Crystal & Space group & experiment & Theory & Result \\
\hline
SrPd2In & Pmmn & - & SevenNet-l3i5 (machine-learned potential) & lowest optical phonon at the zone centre (negative if imaginary) 49.78 cm⁻¹ \\
Ta8Pt & I4/mmm & - & SevenNet-0 (machine-learned potential) & lowest optical phonon at the zone centre (negative if imaginary) 50.59 cm⁻¹ \\
Ni$_{3}$Pt$_{4}$Cr & I4/mmm & - & PET-OMat-S (machine-learned potential) & lowest optical phonon at the zone centre (negative if imaginary) 77.61 cm⁻¹ \\
GaLi$_{3}$Zr$_{2}$ & Fmmm & - & MACE-MPA-0 (machine-learned potential) & lowest optical phonon at the zone centre (negative if imaginary) 58.83 cm⁻¹ \\
NiCo$_{4}$Fe$_{5}$ & P4/mmm & - & MACE-MPA-0 (machine-learned potential) & lowest optical phonon at the zone centre (negative if imaginary) 89.86 cm⁻¹ \\
NiBaGe$_{2}$ & Cmcm & - & SevenNet-l3i5 (machine-learned potential) & lowest optical phonon at the zone centre (negative if imaginary) 44.76 cm⁻¹ \\
ZrWNbC3 & P3m1 & - & MACE-MPA-0 (machine-learned potential) & lowest optical phonon at the zone centre (negative if imaginary) 62.30 cm⁻¹ \\
CoPtPdTe$_{6}$ & P312 & - & MACE-MPA-0 (machine-learned potential) & lowest optical phonon at the zone centre (negative if imaginary) 65.09 cm⁻¹ \\
BiNiLa & P6$_{3}$/mmc & - & PET-OMat-S (machine-learned potential) & lowest optical phonon at the zone centre (negative if imaginary) -50.11 cm⁻¹ \\
La2Au6Si & P-3m1 & - & PET-MAD-S 1.6 (machine-learned potential) & lowest optical phonon at the zone centre (negative if imaginary) 47.50 cm⁻¹ \\
perovskite potassium zinc trifluoride & - & electronic permittivity = 2.17 (single crystal, infrared reflectivity at room temperature), refractive index = 1.53 (at 589 nm) & PBEsol & lowest optical phonon at the zone centre (negative if imaginary) 120.2 cm⁻¹; mean electronic relative permittivity 2.404; long-wavelength refractive index (mean over directions) 1.550; birefringence (extraordinary less ordinary index) 0.000 \\
TaRh2Al5 & I4/mmm & - & HSE06 & lowest optical phonon at the zone centre (negative if imaginary) 111.1 cm⁻¹ \\
NaClF$_{6}$ & R$\bar{3}$m & - & PBEsol & lowest optical phonon at the zone centre (negative if imaginary) -104.8 cm⁻¹ \\
Al$_{8}$IrCu$_{3}$ & Pm$\bar{3}$m & - & PET-OMat-S (machine-learned potential) & lowest optical phonon at the zone centre (negative if imaginary) 122.0 cm⁻¹ \\
CdHg3STe3 & Amm2 & - & PBEsol & lowest optical phonon at the zone centre (negative if imaginary) 18.90 cm⁻¹ \\
Mo8Ni & I4/mmm & - & PBEsol & lowest optical phonon at the zone centre (negative if imaginary) 75.62 cm⁻¹ \\
Re4Fe2CoNi3 & P4mm & - & MACE-MPA-0 (machine-learned potential) & lowest optical phonon at the zone centre (negative if imaginary) 67.07 cm⁻¹ \\
BiSn$_{2}$Cu$_{6}$Sb & P$\bar{6}$m2 & - & PET-OMAD-S (machine-learned potential) & lowest optical phonon at the zone centre (negative if imaginary) -31.52 cm⁻¹ \\
Co$_{2}$Fe$_{5}$Mn & I4/mmm & - & PET-OMat-S (machine-learned potential) & lowest optical phonon at the zone centre (negative if imaginary) 162.4 cm⁻¹ \\
Fe$_{3}$Cd$_{2}$Ge & R$\bar{3}$m & - & PET-OMat-S (machine-learned potential) & lowest optical phonon at the zone centre (negative if imaginary) 100.2 cm⁻¹ \\
Al$_{4}$Au$_{3}$Co & P$\bar{3}$m1 & - & PET-OMat-S (machine-learned potential) & lowest optical phonon at the zone centre (negative if imaginary) 56.09 cm⁻¹ \\
C10H10Cl2CdN6O2 & P-1 & - & rVV10 & lowest optical phonon at the zone centre (negative if imaginary) 25.21 cm⁻¹ \\
Sn$_{5}$In$_{2}$Ti$_{4}$Ge & Cm & - & PET-OMat-S (machine-learned potential) & lowest optical phonon at the zone centre (negative if imaginary) 40.67 cm⁻¹ \\
AlGa$_{3}$BP$_{5}$ & R3m & - & GFN1-xTB (tight binding) & lowest optical phonon at the zone centre (negative if imaginary) 55.70 cm⁻¹ \\